Simulation summary

In2Te5 (diindium pentatelluride) (space group Cmc21), substitutional Sn on the In site (Sn_In) (site 1 of 2), with 12.5% tin by PBE+D3(BJ) → lattice constant a 4.304 Å, lattice constant b 16.20 Å, lattice constant c 13.25 Å, mean distance from the doped site to its 4 nearest neighbours 2.980 Å, change in volume per atom -0.519 %
1T-CrTe2 (space group P-3m1) by rev-vdW-DF2 → lattice constant a 3.791 Å, lattice constant c 6.068 Å, density 6.753 g/cm³, mean distance to the nearest neighbour 2.684 Å, mean spacing of the layers 6.068 Å [experimental value: a = 3.788, c = 6.103 Å (powder X-ray diffraction)]
rutile GeO2 (space group P42/mnm) by DFT-LDA → lattice constant a 4.383 Å, lattice constant c 2.873 Å, density 6.296 g/cm³, mean distance to the nearest neighbour 1.875 Å, mean distance from Ge to its 6 nearest neighbours 1.881 Å [experimental value: a = 4.396 Å (298 K, X-ray powder diffraction), density 6.229 g/cm³ (tetragonal)]
Mg4AlSb (space group R-3m) by GGA-PBEsol → lattice constant a 4.680 Å, lattice constant c 23.72 Å
SbGaSe2Te (space group Cm) by PBE+D3(BJ) → lattice constant a 18.89 Å, lattice constant b 3.933 Å, lattice constant c 6.914 Å, density 6.207 g/cm³, mean distance to the nearest neighbour 2.739 Å, β of the conventional cell 96.38 °
GaAlN2 (space group P3m1), Pb substituting for Ga (site 1 of 2), 12.5% Pb by GGA-PBEsol → lattice constant a 3.179 Å, lattice constant c 10.35 Å, mean distance from the doped site to its 4 nearest neighbours 2.212 Å, change in volume per atom 3.687 %
orthorhombic ZnSb (space group Pbca) by r²SCAN → lattice constant a 6.220 Å, lattice constant b 7.733 Å, lattice constant c 8.133 Å [experimental value: a = 6.205, b = 7.746, c = 8.103 Å (orthorhombic ZnSb, 300 K, powder XRD, on the paper's own axes)]
α-tungsten disilicide, substitutional Hf on the W site (Hf_W), 1 of 9 replaced by GGA-PBE → lattice constant a 3.244 Å, lattice constant c 7.940 Å, mean distance from the doped site to its 10 nearest neighbours 2.682 Å, change in volume per atom 1.841 %
Cd3Hg3Se2Te4 (space group P3m1), substitutional Ag on the Cd site (Ag_Cd) (next to 3 Se and 1 Te), 1 of 9 replaced by GGA-PBEsol → lattice constant a 4.483 Å, lattice constant c 22.07 Å, mean distance from the doped site to its 4 nearest neighbours 2.677 Å, change in volume per atom -0.856 %
GaAl5As6 (space group P3m1), substitutional Si on the Al site (Si_Al) (site 4 of 5), with 20% silicon by r²SCAN → lattice constant a 4.040 Å, lattice constant c 19.32 Å, mean distance from the doped site to its 4 nearest neighbours 2.411 Å, change in volume per atom -0.416 %
AgCu2Sn (space group Pmm2) by GGA-PBEsol → lattice constant a 4.406 Å, lattice constant b 5.562 Å, lattice constant c 5.025 Å
wurtzite lithium fluoride (space group P63mc), substitutional S on the F site (S_F), 1 of 18 replaced by GGA-PBEsol → lattice constant a 3.124 Å, lattice constant c 4.954 Å, mean distance from the doped site to its 4 nearest neighbours 2.336 Å, change in volume per atom 4.915 %
Nb3Sb (space group P42/mmc), under -1.6% of biaxial strain in the (001) plane by GGA-PBEsol → lattice constant a 5.151 Å, lattice constant c 5.296 Å
CuInAl (space group Fmmm) by GGA-PBEsol → lattice constant a 5.076 Å, lattice constant b 8.847 Å, lattice constant c 9.023 Å, density 6.732 g/cm³, mean distance to the nearest neighbour 2.636 Å, shortest distance between two atoms 2.538 Å
In2AlP2As (space group Imm2) by r²SCAN → lattice constant a 4.123 Å, lattice constant b 12.31 Å, lattice constant c 5.828 Å
SnPt2Se6 (space group C2/m), substitutional Br on the Se site (Br_Se) (next to 3 Pt), 1 of 18 replaced by PBE+D3(BJ) → lattice constant a 11.46 Å, lattice constant b 3.775 Å, lattice constant c 10.22 Å, mean distance from the doped site to its 3 nearest neighbours 2.675 Å, change in volume per atom 0.454 %
ordered ZnS0.75Se0.25 (space group Pm), substitutional Ga on the Zn site (Ga_Zn) (site 3 of 4), with 25% gallium by GGA-PBE → lattice constant a 6.357 Å, lattice constant b 4.009 Å, lattice constant c 6.955 Å, mean distance from the doped site to its 4 nearest neighbours 2.519 Å, change in volume per atom 5.377 %
CuIn2S4 (space group I41/amd), substitutional Mn on the In site (Mn_In), 1 of 8 replaced by GGA-PBEsol → lattice constant a 7.322 Å, lattice constant c 10.33 Å, mean distance from the doped site to its 6 nearest neighbours 2.358 Å, change in volume per atom -2.715 %
SnGeTiSiO8 (space group Imm2), substitutional N on the O site (N_O) (next to 1 Ge, 1 Si and 1 Ti), 1 of 24 replaced by GGA-PBEsol → lattice constant a 6.367 Å, lattice constant b 6.441 Å, lattice constant c 5.846 Å, mean distance from the doped site to its 3 nearest neighbours 1.968 Å, change in volume per atom 0.636 %
Ag2GaAlS4 (space group I-4) by GGA-PBEsol → lattice constant a 5.640 Å, lattice constant c 10.47 Å
ZrSnS2Se2 (space group Pm) by PBE+D3(BJ) → lattice constant a 5.938 Å, lattice constant b 3.680 Å, lattice constant c 6.568 Å, density 4.998 g/cm³, mean distance to the nearest neighbour 2.581 Å, β of the conventional cell 91.04 °
ordered WS1.5Te0.5 (space group P3m1), substitutional P on the S site (P_S) (site 3 of 3), 1 of 12 replaced by rev-vdW-DF2 → lattice constant a 3.268 Å, lattice constant c 12.62 Å, mean distance from the doped site to its 3 nearest neighbours 2.448 Å, change in volume per atom -0.750 %
Ga3AlAs2Sb2 (space group P3m1), substitutional Te on the Sb site (Te_Sb) (site 2 of 2), 1 of 8 replaced by DFT-LDA → lattice constant a 4.133 Å, lattice constant c 13.59 Å, mean distance from the doped site to its 4 nearest neighbours 2.689 Å, change in volume per atom 0.526 %
CdZn3S3Se (space group Cm) by GGA-PBEsol → lattice constant a 25.79 Å, lattice constant b 3.906 Å, lattice constant c 6.781 Å, β of the conventional cell 95.01 °